Formula  Space group  Case  experiment  Method  Remark  Result
Sr4MgZn3  P4/mmm, #123  -  -  PET-OMAD-S (machine-learned potential)  -  V/N 29.5 Å3/atom
Ca2Hf2Ni11Pd  I4/mmm, #139  -  -  r2SCAN  -  net spin moment 0.13 μB/atom
Al2F3  C2/m, #12  -  -  PBEsol  -  enthalpy of formation -2.41 eV atom⁻¹
4H-Ag  -  uniaxially strained by -1% along [0001]  unstrained Ag (P63/mmc): volume 18.04 Å³/atom (diffraction)  revTPSS  -  V/N 16.6 Å3/atom
CeNi2P2  I4/mmm, #139  -  -  PBEsol  doubtful: the average over energy may be far from the value at the Fermi level itself, and can even change the other way  electronic DOS in a window of about ±0.2 eV centered on the Fermi energy 1.042 states/eV per atom
Hg3Zn4Te7  R3m, #160  R3m chemical order, 29% hetero-pairs  -  r2SCAN  -  V/N 31.5 Å3/atom
TiSnTaS6  P3m1, #156  uniaxially strained by +1% along [11-20]  -  r²SCAN+D3(BJ)  -  V/N 20.6 Å3/atom
C2H4O2SSe  Pc, #7  uniaxially strained by -2% along [010]  -  HSE06+D3  doubtful  orientationally averaged effective hole mass (harmonic average) 1.644 mₑ